Formula, Symmetry, Functional, Shear modulus G [GPa], Young's modulus of elasticity [GPa], expt.
Ag11V12O36, "C2, No. 5", r2SCAN+U, 10, 27, -
Mn3In2Te3O18, "R32, No. 155", r²SCAN, 67, 173, -
CoPdSn2Te2, P21/c, r²SCAN, 41, 106, -
TaMoSe2S2, "P2/c, No. 13", r²SCAN, 21, 54, -
NaMg2Al2SbTe4, "C2, No. 5", r2SCAN+rVV10, 13, 35, -
ordered Mg0.3Zn0.7F2, "Cmmm, No. 65", r²SCAN, 42, 112, -
La2NiSi, P21/m, r²SCAN, 19, 52, -
K3SbS4, "Cmc2_1, No. 36", r2SCAN+rVV10, 5, 14, -
Rb2GdLuO4, "P2/m, No. 10", r2SCAN+rVV10, 54, 136, -
Ni3Rh2CdGa4Pb, "P4/nmm, No. 129", r²SCAN, 45, 121, -
Ta3Ni7Te2, P-4m2, r²SCAN, 33, 80, -
GeTe, "Pnma, No. 62", r2SCAN+rVV10, 14, 36, "GeTe (R3m): shear modulus = 23.4 GPa (ultrasonic pulse-echo time of flight), Young's modulus = 50.9 GPa (resonant ultrasound spectroscopy at room temperature)"
Mg9Zn3GeSe13, "R3, No. 146", r²SCAN, 14, 38, -
Ti5C4O2, "P-3m1, No. 164", r²SCAN, 85, 206, -
Sr6Zn3Ga2Ge2Se16, I213, r2SCAN+rVV10, 21, 54, -
YPt6O8, "Pm-3, No. 200", r²SCAN, 59, 161, -
TaVB2, "Pmc2_1, No. 26", r²SCAN, 230, 546, -
BaThS3, "Cmcm, No. 63", r²SCAN, 25, 66, -
HfMoO5, "Pnma, No. 62", r²SCAN, 28, 66, -
Ba2HfTiO6, Fm-3m, r²SCAN, 112, 277, -
Co3PtN, "Pm-3m, No. 221", r²SCAN, 98, 257, -
RbSeS, "P-1, No. 2", r2SCAN+rVV10, 5, 14, -
CuGeTeO6, "C2, No. 5", r²SCAN, 50, 133, -
Li7Be4Mo9Si14N36, "Cm, No. 8", r2SCAN+rVV10, 107, 263, -